First-principles data

Formula  Symmetry  expt.  Method  Mean atomic volume [Å³ per atom]
Li6OTe2  Fm-3m  -  r²SCAN  18
Pt3N2H6As6  P2_1/c, monoclinic  -  rev-vdW-DF2  13
BaNiO3 (barium nickel oxide)  R-3m, rhombohedral  BaNiO3 (P63mc): volume = 13.20 Å³/atom (diffraction)  r2SCAN+U  13
MgNa2SbI  P4/nmm, tetragonal  -  optB86b-vdW  30
Cu23O12 (copper oxide)  P-3m1, trigonal  -  r2SCAN+U+rVV10  13
MgCrO4  R-3c  MgCrO4 (Cmcm): volume = 11.78 Å³/atom (diffraction)  r2SCAN0  13
LuSrBaSi2O2S4F3  P-4m2, tetragonal  -  r²SCAN  22
NdNiGe3 (neodymium nickel germanide)  I4mm, tetragonal  -  r²SCAN  18